Computed values

| compound | symmetry | system | experiment | theory | remark | result |
|---|---|---|---|---|---|---|
| Zn3LiB | P6/mmm | at a pressure of 9 GPa | - | MACE-MPA-0 (machine-learned potential) | - | V/N 12.7 Å^3/atom |
| AlCdS2Cl | P2/m | at a pressure of 4.5 GPa | - | r²SCAN | - | theoretical min. direct gap 2.317 eV |
| CsGeI2Br | Pmmm | - | - | r²SCAN | - | electron band mass 0.21 m0 |
| ordered Sc0.5Ga0.5N | R-3m | - | - | GGA-PBE | - | elastic tensor component C13 89.95 GPa; elastic tensor component C33 404.4 GPa; elastic tensor component C44 73.90 GPa; ν_H 0.304; longitudinal wave speed c_L in a polycrystal 7.606 km s⁻¹; polycrystalline transverse sound velocity 4.033 km s⁻¹ |
| AuCu3-type YIn3 | Pm-3m | - | - | GGA-PBEsol | doubtful | mean carrier speed at the Fermi energy 7.439 10⁵ m/s |
| CdBr2 | - | sheet | - | r²SCAN | - | ionization potential 7.56 eV |
| NbTe4 | P4/mcc | - | volume 27.67 Å³/atom (diffraction) | r²SCAN | - | V/N 30.2 Å^3/atom |
| Pb3Sn3Si2 | Pmm2 | at a pressure of 2 GPa | - | LDA | - | density of states N(E) averaged over approximately E_F ± 0.2 eV 0.177 states/eV per atom |
| Bi2MoO6 | Cmce | - | - | r²SCAN | - | theoretical min. direct gap 0.575 eV |
| PbBi2Te4 | I-4m2 | - | PbBi2Te4 (R-3m): formation enthalpy -150 kJ/mol | PET-MAD-S 1.6 (machine-learned potential) | - | heat of formation -0.23 eV/atom |
| ZrCdO3 | R3c | biaxially strained by +1% in the (10-10) plane | - | AM05 | - | V/N 13.1 Å^3/atom |
| Nb3Zr5 | Pm | in the Ti5Nb3 lattice | - | LDA | - | mean nearest-neighbour (NN) spacing 2.632 Å; average Zr-site bond length (12 nearest neighbors) 2.889 Å |
| Ni3PtSi4 | Pm | - | - | LDA | - | density of states N(E) averaged over approximately E_F ± 0.2 eV 0.301 states/eV per atom |
| Ga2Ge2Te5 | P-3m1 | - | - | rVV10 | - | ρ 5.965 g/cc; mean nearest-neighbour (NN) spacing 2.887 Å; unit cell dimension a 4.207 Å; lattice parameter c 16.76 Å; average Ga-site bond length (6 nearest neighbors) 2.978 Å |
| Al4IrPt3 | R3 | - | - | PET-OMat-S (machine-learned potential) | - | heat of formation -0.99 eV/atom |
| BiCuRb2Cl6 | P-3m1 | - | - | GGA-PBEsol | - | heat of formation -1.31 eV/atom |